Calculated properties

MgCd2Se3 [Cm], S substituting for Se (site 2 of 6), 1 in 12
functional: HSE06
calculated largest E_g near the Fermi energy: 2.058 eV
calculated HOMO-LUMO energy gap ΔE_HL: 2.058 eV

wolframite-type MgMoO4 [P2/c]
functional: SCAN+rVV10
calculated largest E_g near the Fermi energy: 3.018 eV
calculated HOMO-LUMO energy gap ΔE_HL: 3.018 eV
observed: MgMoO4 (C2/m): band gap 4.97 eV (single crystal, optical absorption edge)

cubic Fr2NaTlCl6 [Fm-3m], neutral Tl on the Na site, 40-atom cell
functional: HSE06
calculated largest E_g near the Fermi energy: 2.215 eV
calculated HOMO-LUMO energy gap ΔE_HL: 2.200 eV

trigonal Cd5HgS3Se3 [P3m1]
functional: HSE06
calculated largest E_g near the Fermi energy: 1.050 eV
calculated HOMO-LUMO energy gap ΔE_HL: 1.050 eV

orthorhombic Ga2Al5BAs8 [Fmm2], neutral Al on the As site (site 1 of 4), 32-atom cell
functional: BEEF-vdW
calculated largest E_g near the Fermi energy: 0.481 eV
calculated HOMO-LUMO energy gap ΔE_HL: 0.000 eV

MnCrF5 [C2/c], Cd substituting for Cr, 25% Cd
functional: HSE06
calculated largest E_g near the Fermi energy: 2.647 eV
calculated HOMO-LUMO energy gap ΔE_HL: 0.254 eV
total magnetization of the cell: 28 μ_B
maximum site-projected spin moment: 4.420 μ_B

Ge9Si [I-4], P substituting for Si, 1 in 4
functional: r²SCAN
calculated largest E_g near the Fermi energy: 0.422 eV
calculated HOMO-LUMO energy gap ΔE_HL: 0.000 eV

MgCd4Zn3S8 [Cm]
functional: HSE06
calculated largest E_g near the Fermi energy: 2.606 eV
calculated HOMO-LUMO energy gap ΔE_HL: 2.606 eV

hexagonal ZnTe [P6422], Hg substitutional on Zn, 16.7% Hg
functional: HSE06
calculated largest E_g near the Fermi energy: 1.248 eV
calculated HOMO-LUMO energy gap ΔE_HL: 1.248 eV
observed: undoped ZnTe (F-43m): band gap 2.26 eV (bulk)

orthorhombic In5Al2N2P5 [Imm2], neutral P on the N site (next to 2 Al and 2 In), 28-atom cell
functional: N12-SX
calculated largest E_g near the Fermi energy: 1.008 eV
calculated HOMO-LUMO energy gap ΔE_HL: 1.008 eV

monoclinic Al8PAs5Sb2 [Cm]
functional: LDA
calculated largest E_g near the Fermi energy: 0.820 eV
calculated HOMO-LUMO energy gap ΔE_HL: 0.820 eV

CdSiN2 [I-42d], B substituting for Si, 1 in 8
functional: PBEsol0
remark: doubtful: a hybrid seldom loses a moment, so this one has probably kept a false state from its start
calculated largest E_g near the Fermi energy: 2.823 eV
calculated HOMO-LUMO energy gap ΔE_HL: 0.000 eV
total magnetization of the cell: 0.000 μ_B
maximum site-projected spin moment: 0.000 μ_B